Calculated properties

[DFT-LDA] MoN6Nb5 in P-6m2: lattice constant a = 2.935 Å, c lattice constant = 16.38 Å
[PET-OMAD-S+D3(BJ) (machine-learned potential)] Hf3S4Se2 in C2/m, sheet, 1 layer: formation energy from the elements = -1.43 eV/atom
[GGA-PBEsol] BiLi2NbO6 in R-3: theoretical minimum direct energy gap = 1.467 eV
[PBE+D3] LiNaSe in F-43m: volume per atom = 21.9 Å^3/atom
[GGA-PBE] GaIn2Te3 in P-3m1: formation energy from the elements = -0.27 eV/atom
[PW91] CuPt-ordered InGaP2 in R3m, (11-20) surface, 8.1 Å film (remark: doubtful: it includes the strain energy of another functional's geometry): E_surf = 0.62 J/m²
[r²SCAN+D3(BJ)-ATM] Al4La3O12Y in Im-3m (remark: doubtful: the cell and its end members may not have kept one structure): energy of mixing ΔE_mix (reference states: LaAlO3 and YAlO3, both in space group Pm-3m) = 4.400 meV atom⁻¹
[GGA-PBE] E-phase NiSiTi(100) surface, 12.3-Å-thick slab: mean nearest-neighbour distance = 2.387 Å, film thickness (nucleus to nucleus) = 11.97 Å, shortest interatomic distance = 2.241 Å
[DFT-LDA] As3Bi2Br3In2, neutral bromine-site vacancy (site 3 of 3) in a sheet, 20-atom host supercell (remark: doubtful): vacuum work function = 4.92 eV
[optB88-vdW] Hf3TiTe8 in P2/m: formation energy from the elements = -0.83 eV/atom
[PET-OMAD-S (machine-learned potential)] Al3GaInSb5 in Cm: volume per atom = 30.0 Å^3/atom
[r²SCAN+rVV10] HfO2 in Pca21, (100) surface, 5.2 Å film (remark: doubtful: it includes the strain energy of another functional's geometry): E_surf = 1.69 J/m²
[optB88-vdW] Ta3Ti(110) surface in Fm-3m, 4.7-Å-thick slab (remark: doubtful: it includes the strain energy of another functional's geometry): E_surf = 2.40 J/m²
[r²SCAN] Sn3Si5C4 in Pm: D_calc = 4.683 g/cm³, mean nearest-neighbour distance = 2.004 Å, lattice constant a = 5.833 Å, length of lattice vector b = 2.920 Å, c lattice constant = 11.54 Å, lattice angle β of the conventional cell = 100.7 deg
[HSE06@PBE] Janus SSeSn, two-dimensional (2D) nanosheet, thickness of 2 layers: theoretical E_g = 1.45 eV [measured: SSeSn (alloy, P-3m1): band gap = 1.59 eV (nanostructure, diffuse reflectance)]
[GGA-PBEsol] hexagonal NW in P-6m2: formation energy from the elements = -0.31 eV/atom [measured: formation enthalpy = -24.5 kJ/mol (δ, WC-type, 298 K)]
[r²SCAN] C6Li in Cmmm, oxygen-for-carbon substitution, 1 in every 24 substituted (remark: doubtful: it includes the strain energy of another functional's geometry): substitution energy E_sub = 2.01 eV
[PET-OMat-S (machine-learned potential)] C3HfTa2 in Immm: G_VRH = 190.0 GPa, Hill Young's modulus E_H = 466.7 GPa, highest phonon frequency at q = 0 for the cell used in the calculation = 637.3 cm^-1, energy of mixing ΔE_mix (reference states: TaC and HfC, both in space group Fm-3m) = -33.51 meV atom⁻¹, Poisson's ratio ν_H in the Hill approximation = 0.228, v_L (polycrystal) = 6.262 km s⁻¹
[PET-OMat-S (machine-learned potential)] NbSi2 in P3212, neutral N interstitial, 27-atom cell, Nb-rich: E_f = 1.89 eV
[HSEsol] CdI2-type Se2Sn, two-dimensional (2D) nanosheet, thickness of 4 layers: EA = 5.28 eV [measured: Se2Sn (P-3m1): electron affinity = 5.18 eV (n-type)]
[GFN1-xTB (tight binding)] CGeSi2 in P-4m2: θ_D from elastic constants = 560.2 K
[r²SCAN] Ge3Si2Sn(11-20) surface in P3m1, 8.0 Å slab, dangling bonds saturated with H: EA = 3.25 eV
[GGA-PBEsol] MgSb2 in P21/m, (100) surface, 9.1 Å film: E_surf = 0.54 J/m²
[LAK] AlInSeTe, two-dimensional (2D) nanosheet (remark: doubtful: it includes the strain energy of another functional's geometry): alloy formation energy referenced to the corresponding In2TeSe and Al2TeSe sheets = 4.746 meV atom⁻¹